Simulation summary

When ordered In0.5Ga0.5Sb in P3m1 (-1% biaxial strain in the (0001) plane) is calculated with PBE+D3, the V/N is 32.0 Å³ per atom.
When Co7Cr6Ga16 in Fm-3m is calculated with DFT (PBE), the V/N is 13.8 Å³ per atom.
We ran SevenNet-l3i5 (machine-learned potential) on Mo6Ti in Fmmm (-2.4% biaxial strain in the (010) plane) and found that its V/N is 15.7 Å³ per atom.
When ordered CdS0.5Te0.5 in P3m1 (+2% biaxial strain in the (0001) plane) is calculated with PET-OMat-S (machine-learned potential), the V/N is 31.8 Å³ per atom.
When Zr4CN3 in Cmmm (-2% uniaxial strain along [001]) is calculated with DFT-LDA, the V/N is 11.7 Å³ per atom.
When CoPdPt in P3m1 is calculated with MACE-MPA-0 (machine-learned potential), the V/N is 14.3 Å³ per atom.
We ran vdW-DF-cx on PtS4W in P2/m and found that its V/N is 18.3 Å³ per atom.
When fcc Pd is calculated with WC, the V/N is 14.7 Å³ per atom. Measurements on it find a volume of 14.71 Å³/atom (diffraction).
We ran PET-OMat-S (machine-learned potential) on GaPb3 in Fm-3m and found that its V/N is 29.6 Å³ per atom.
When Cu2HfSb4Sr in P4mm (at 6 GPa) is calculated with PW91, the V/N is 21.7 Å³ per atom.
When La4O3S3 in P2/m (at 1.5 GPa) is calculated with DFT (PBEsol), the V/N is 20.7 Å³ per atom.
We ran DFT (PBEsol) on ordered AlP0.25As0.75 in Pmm2 and found that its V/N is 22.3 Å³ per atom.
We ran SevenNet-0 (machine-learned potential) on CK2O7SiSn in P21/m and found that its V/N is 16.2 Å³ per atom.
We ran DFT (PBE) on MgZnO2 in P-6m2 and found that its V/N is 11.7 Å³ per atom.
We ran DFT (PBE) on H2ZrMoO6 in R-3 and found that its V/N is 9.3 Å³ per atom.
We ran PET-OMat-S (machine-learned potential) on cubic PbTiO3 in Pm-3m (at 4 GPa) and found that its V/N is 12.2 Å³ per atom. Experiment gives PbTiO3 (P4mm) at ambient pressure a volume of 12.66 Å³/atom (90 K, diffraction).
When ordered Mo0.5W0.5Te2 in P-6m2 is calculated with optB88-vdW, the V/N is 27.4 Å³ per atom.
We ran DFT (PBE) on AlAsGa4PSb3 in Cm (+1.5% uniaxial strain along [001]) and found that its V/N is 26.9 Å³ per atom.
We ran MACE-MPA-0 (machine-learned potential) on ordered Hf0.75Zr0.25S2 in Immm and found that its V/N is 22.6 Å³ per atom.
When fcc Pt is calculated with vdW-DF-C09, the V/N is 15.1 Å³ per atom. As measured, it has a volume of 15.09 Å³/atom (diffraction).
When hcp Ag (-2.4% biaxial strain in the (0001) plane) is calculated with PBE+D3(BJ), the V/N is 16.4 Å³ per atom. In experiments on unstrained Ag (P63/mmc), the volume is 17.81 Å³/atom (diffraction).
When Ni3Pt in Fm-3m is calculated with DFT-LDA (remark: doubtful), the V/N is 11.3 Å³ per atom.
We ran DFT (PBE) on HfNbSi4Ti2 in Pmmm (+1.6% biaxial strain in the (100) plane) and found that its V/N is 16.0 Å³ per atom.
When F4K2Mn in I4/mmm is calculated with SevenNet-0 (machine-learned potential), the V/N is 17.3 Å³ per atom.